DFT results

crystal	symmetry	case	functional	remark	result	observed
TaSn₃S₇Se	#156	Se_S (q = 0) (site 7 of 7), 36-atom cell, from the pure elements	rVV10	-	formation energy E_f 0.38 eV	-
Rb2TeCl4I2	I4/m	-	HSE	-	V/N 38.3 Å³/atom	-
Ca₆As₃O₂	#69	P_As (8-fold site), 1 in 9	PET-OMat-S (machine-learned potential)	-	energy of substitution 0.00 eV	-
Sn₂AsTe	#164	-	r2SCAN+SOC	-	electronic density of states near the Fermi level (within about 0.4 eV) 0.437 states/eV per atom	-
Li₂UN₂	#164	(112̄0) slab, 3.4 Å film	r²SCAN	-	WF 2.46 eV	-
triclinic copper tungstate	-	-	PBEsol+U	not the ground state; doubtful: the run may have ended in a false, metastable or unconverged electronic or spin state	highest spin magnetic moment among all atomic sites 0.000 μ_B	ordered moment 0.67 μB (for Cu)
LaPtAs	#109	-	r2SCAN+SOC	doubtful: it includes the strain energy of another functional's geometry	ΔEf -1.43 eV per atom	-
MgCrGaS₄	#74	V_Cr (q = 0), 28-atom cell	HSE	doubtful: the moment doesn't fit the electron count, so bands are partly filled on this k-mesh	calculated maximum bandgap in the neighbourhood of the Fermi energy 0.464 eV; calculated ε(lowest unoccupied) − ε(highest occupied) 0.000 eV; total spin magnetic moment of the cell 11 μ_B; highest spin magnetic moment among all atomic sites 2.964 μ_B	-
Li₂SrSnSe₄	#121	(100) slab, 3.5 Å film	TASK	-	calculated VBM–CBM gap 3.00 eV	-
Cd3Hg3S5Te	P3m1	neutral Hg vacancy (site 3 of 3), 36-atom cell	r²SCAN	-	calculated ε(lowest unoccupied) − ε(highest occupied) 0.000 eV	-
Ca₃Nb₃Ir₆Al₂Zn	#22	-	r2SCAN-L	doubtful: it includes the strain energy of another functional's geometry	E_mix (ref. CaNbIr₂Al and CaNbIr₂Zn, both I4̄m2) -6.076 meV atom⁻¹	-
PdTl₂F₆	#164	Pb_Tl, 1 in 6	HSE	-	lattice parameter along the a axis 5.970 angstrom; volume change per atom 1.306 %	-
A15 V₃Ni	-	Cd_Ni, 1 in 8	HISS	-	electronic density of states near the Fermi level (within about 0.4 eV) 0.706 states/eV per atom	-
Pb₄SSe₂Te	#10	I_Te, 1 in 4	HSE	-	calculated maximum bandgap in the neighbourhood of the Fermi energy 0.665 eV; calculated ε(lowest unoccupied) − ε(highest occupied) 0.000 eV	-
ThNF (thorium nitride fluoride)	#166	(101̄0) slab, 3.4 Å film	HSE	-	valence band maximum below the vacuum level 5.37 eV	-
ZrV₃C₄	#166	(112̄0) slab, 7.5 Å film	HSE	-	WF 3.74 eV	-
Zn2TaNb3N8	R-3m	-	r²SCAN	doubtful: the cell and its end members may not have kept one structure	E_mix (ref. ZnTa₂N₄ and ZnNb₂N₄, both Fd3̄m) 0.632 meV atom⁻¹	-
Cs₂SbOF₅	#107	V_F (q = 0) (3-fold site), 36-atom cell, from the pure elements	GGA-PBEsol	-	formation energy E_f 4.20 eV	-
Ba2YOsO6	Fm-3m	(110) surface, 11.8 Å film	GGA-PBEsol	not the ground state; doubtful	WF 3.20 eV	-
ordered Mg₀.₃₇₅Zn₀.₆₂₅S	#156	Sᵢ (q = 0), 48-atom cell, from the pure elements	rVV10	doubtful: it includes the strain energy of another functional's geometry	formation energy E_f 1.83 eV	-
V₃W₃Ge₂	#155	(101̄0) slab, 7.9 Å film	HSE	doubtful: it includes the strain energy of another functional's geometry	surface energy per unit area 2.83 J/m^2	-
thortveitite-type indium disilicate	-	Zr_In, 1 in 8	HSE	-	calculated maximum bandgap in the neighbourhood of the Fermi energy 4.564 eV; calculated ε(lowest unoccupied) − ε(highest occupied) 0.000 eV	-
HfVAu₄	#123	(101) slab, 12.8 Å film	LDA	-	calculated VBM–CBM gap 0.00 eV	-
WRuCu2Al6	Amm2	(010) surface, 8.5 Å film	r²SCAN	-	avg. NN distance rNN 2.528 angstrom; height difference between the highest and lowest nuclei in the film 6.829 angstrom; shortest interatomic distance d_min 2.450 angstrom	-
RuB	Immm	(100) surface, 4.3 Å film	r2SCAN+SOC	-	WF 4.60 eV	-
In₂GaAs₂Sb	#25	-	HSE	-	calculated ε(lowest unoccupied) − ε(highest occupied) 0.168 eV	-
TaIrCo	#194	-	MACE-MPA-0 (machine-learned potential)	-	ΔEf -0.49 eV per atom	-
K3NaP2O6F2	P-3m1	neutral F interstitial, 42-atom cell, from the pure elements	GGA-PBEsol	-	formation energy E_f -0.24 eV	-
Ba₃Zr₂O₆	#139	V_Ba (q = 0) (8-fold site), 33-atom cell	M11-L	doubtful: the average over energy may be far from the value at the Fermi level itself, and can even change the other way	electronic density of states near the Fermi level (within about 0.4 eV) 0.177 states/eV per atom	-
Zr₆RhAs₂	#157	As_Zr (q = 0) (14-fold site), 27-atom cell	r²SCAN	-	average outward breathing displacement of the defect's nearest neighbours -0.020 angstrom; max. displacement of host atoms 0.257 angstrom	-
Sc4Ge2Sb	I-42d	Bi substituting for Sb, 1 in 4	r²SCAN	-	electronic density of states near the Fermi level (within about 0.4 eV) 0.735 states/eV per atom	-
HfV₂P	#63	Vac_V (q = 0), 24-atom cell	r²SCAN	-	average outward breathing displacement of the defect's nearest neighbours -0.031 angstrom; max. displacement of host atoms 0.092 angstrom	-